At the DFT (r2SCAN) level, tetragonal intermetallic Pm3Zn2 (P4/mmm) shows a V/N of 26.3 A^3/atom.
According to DFT (r2SCAN), Ba2MoO5 (P4mm) has a V/N of 17.8 A^3/atom.
According to DFT (r2SCAN), cubic intermetallic Ba4In10Sn13 (I-43m) has a V/N of 33.1 A^3/atom.
At the DFT (r2SCAN) level, orthorhombic LiO2 shows a V/N of 9.0 A^3/atom. In the lab, it shows a volume of 9.61 Å³/atom (diffraction).
According to r2SCAN+rVV10, rhombohedral Li2CaGe2Te4 (R-3m) has a V/N of 26.6 A^3/atom.
According to r2SCAN+rVV10, monoclinic Dy7S6F9 (C2/m) (treated as non-magnetic) has a V/N of 14.9 A^3/atom.
At the r2SCAN+rVV10 level, trigonal indium sulfide (InS) (P-3m1) shows a V/N of 26.3 A^3/atom. When InS (Pnnm) is measured, the volume is 23.29 Å³/atom (diffraction).
At the DFT (r2SCAN) level, rhombohedral lutetium gold oxide (LuAuO2) (R-3m) shows a V/N of 15.6 A^3/atom.
At the r2SCAN+U level, monoclinic WSiO5 (Cc) shows a V/N of 13.2 A^3/atom.
According to DFT (r2SCAN), rhombohedral intermetallic LiLa2Mg16 (R3m) has a V/N of 24.7 A^3/atom.
At the r2SCAN+rVV10 level, trigonal Tl4Ge8S3 (P-3m1) shows a V/N of 24.3 A^3/atom.
According to DFT (r2SCAN), hexagonal molybdenum osmium boride (MoOs3B4) (P-6m2) has a V/N of 10.4 A^3/atom.
According to DFT (r2SCAN), cubic intermetallic AgInSn (F-43m) has a V/N of 24.6 A^3/atom.
At the PBE0 level, cubic magnesium chloride (MgCl2) (Fd-3m) shows a V/N of 23.2 A^3/atom. In experiments on MgCl2 (P-3m1), the volume is 22.68 Å³/atom (diffraction).
At the DFT (r2SCAN) level, monoclinic gallium aluminum selenide (Ga3Al7Se15) (Cc) shows a V/N of 25.2 A^3/atom.
At the r2SCAN+rVV10 level, hexagonal strontium hafnium selenide (SrHfSe3) (P63/mmc) shows a V/N of 27.1 A^3/atom.